Compound & Symmetry & System & Method & Volume [Å³/atom] & experiment \\
\hline
ZrSnSSe$_{3}$ & P3m1 & (0001)-plane biaxial strain: +1.2% & r2SCAN+rVV10 & 26 & - \\
rock-salt NbC & Fm-3m & -0.8% biaxial strain in the (001) plane & PET-OMat-S (machine-learned potential) & 11 & unstrained NbC (Fm-3m): volume = 11.16 Å³/atom (diffraction) \\